Rh8RuOs (P2/m, No. 10) ((100) biaxial strain, ε = -1%) was studied in r2SCAN meta-GGA, where its average volume per atom equals 13.5 Å³ per atom.

Al7P2As3Bi2 (R3m) (+1.6% biaxial strain in the (0001) plane) was studied in SevenNet-0 (machine-learned potential), where its average volume per atom equals 25.4 Å³ per atom.

Within r2SCAN meta-GGA, AlIn2As2Sb (P-3m1, No. 164) is found to have an average volume per atom of 23.0 Å³ per atom.

TiCu7 (Fm-3m) was studied in DFT (PBEsol), where its average volume per atom equals 12.1 Å³ per atom.

Within MACE-MPA-0 (machine-learned potential), Y3NiAg2 (P4/mmm) is found to have an average volume per atom of 22.8 Å³ per atom.

Within DFT (PBEsol), Pd6MnTi (P4/mmm, No. 123) is found to have an average volume per atom of 14.4 Å³ per atom.

Nb2C (Pnnm) was studied in PET-OMat-S (machine-learned potential), where its average volume per atom equals 14.2 Å³ per atom.

Within MACE-MPA-0 (machine-learned potential), NbTaSrBa3O9 (P3m1, No. 156) ((0001) biaxial strain, ε = +3%) is found to have an average volume per atom of 16.6 Å³ per atom.

Within MACE-MPA-0 (machine-learned potential), SrHg2InBi (C2/m) (-1% biaxial strain in the (010) plane) is found to have an average volume per atom of 30.2 Å³ per atom.

CoCu6Al7 (P2/m) (+1.5% biaxial strain in the (001) plane) was studied in DFT (PBEsol), where its average volume per atom equals 12.7 Å³ per atom.

C5H10N10O2 (P-1) (at 0.5 GPa) was studied in r2SCAN+D3(BJ) (remark: doubtful: the cell isn't fully relaxed), where its average volume per atom equals 9.7 Å³ per atom. In experiments on C5H10N10O2 (P-1) at ambient pressure, the volume is 10.41 Å³/atom (100 K, diffraction).

Within r2SCAN meta-GGA, Zr2ZnC (P63/mmc) is found to have an average volume per atom of 17.1 Å³ per atom.

Pt10Mn2AsP (I4/mmm, No. 139) (ferromagnetic (101) planes stacked antiferromagnetically) was studied in DFT (PBEsol), where its average volume per atom equals 15.2 Å³ per atom.

Within DFT (PBEsol), PdAu2Fe4 (Cmmm) is found to have an average volume per atom of 13.8 Å³ per atom.

Within r2SCAN meta-GGA, ZnCdMg2Te4 (Pm, No. 6) is found to have an average volume per atom of 32.7 Å³ per atom.

Within PET-MAD-S 1.6 (machine-learned potential), SnInAl2Cu2Sc2 (Cmmm, No. 65) ((100) biaxial strain, ε = +0.75%) is found to have an average volume per atom of 17.9 Å³ per atom.

Within r2SCAN meta-GGA, GaZn2Pd4Mg (Cmmm, No. 65) is found to have an average volume per atom of 14.4 Å³ per atom.

OsBaN3 (Pmc2_1, No. 26) was studied in mBEEF, where its average volume per atom equals 19.5 Å³ per atom.

Mo3ZrS8 (Imm2, No. 44) ((010) biaxial strain, ε = +2%) was studied in GFN1-xTB (tight binding) (remark: doubtful: it relaxed to a cell whose proportions differ from the given one's by over 8%), where its average volume per atom equals 19.3 Å³ per atom.

Within r2SCAN meta-GGA, Al4NiPt2 (R-3m, No. 166) is found to have an average volume per atom of 14.8 Å³ per atom.

V3Sb2 (R-3m, No. 166) was studied in r2SCAN meta-GGA, where its average volume per atom equals 17.8 Å³ per atom.

Within DFT (PBEsol), RhCs2Cl4IBr (I4mm, No. 107) is found to have an average volume per atom of 30.1 Å³ per atom.

Within rVV10, In4Te2SeS (R3m) is found to have an average volume per atom of 32.8 Å³ per atom.

Mn3MoSe4 (P-43m, No. 215) was studied in SOGGA (remark: doubtful), where its average volume per atom equals 20.4 Å³ per atom.

Within DFT (PBEsol), B2 PdTi is found to have an average volume per atom of 15.4 Å³ per atom. When PdTi (Pm-3m) is measured, the volume is 16.08 Å³/atom (diffraction).

Within r2SCAN meta-GGA, Ir10WV (Imm2, No. 44) is found to have an average volume per atom of 14.3 Å³ per atom.

Within r2SCAN+D3(BJ), C4H16Cl6N2Pt (Immm, No. 71) is found to have an average volume per atom of 13.3 Å³ per atom.

Within rev-vdW-DF2, MoSnS4 (Pmmn) is found to have an average volume per atom of 20.5 Å³ per atom.

Au2Pd3Ti (Cmmm, No. 65) was studied in r2SCAN+rVV10, where its average volume per atom equals 15.5 Å³ per atom.

Ni4ZrS4 (I-42m, No. 121) was studied in r2SCAN meta-GGA, where its average volume per atom equals 16.6 Å³ per atom.

C7H10O5 (P2_1, No. 4) (at 1 GPa) was studied in rVV10, where its average volume per atom equals 8.2 Å³ per atom. In the lab, C7H10O5 (P21) at ambient pressure shows a volume of 9.03 Å³/atom (100 K, diffraction).

Within DFT (PBEsol), Al4GaY2Si (Amm2, No. 38) is found to have an average volume per atom of 18.5 Å³ per atom.